* rhombohedral Mg2Pt3O8(0001) surface (R-3m), slab thickness = 4.8 Å: DFT (PBE) calculated band gap 1.67 eV
* TiW4 (C2/m), (100) surface, 6.5 Å film: DFT (PBE) calculated band gap 0.00 eV
* orthorhombic LiMgN(001) surface, slab thickness = 10.0 Å: DFT (PBEsol) calculated band gap 0.43 eV [expt.: bulk LiMgN (alloy, Fm-3m): band gap = 3.2 eV (photoacoustic spectroscopy)]
* cubic C(110) surface (Fd-3m), film thickness: 10.1 Å, termination: H: HSE06@PBE calculated band gap 2.85 eV [expt.: bulk C (diamond, Fd-3m): band gap = 5.4 eV (300 K)]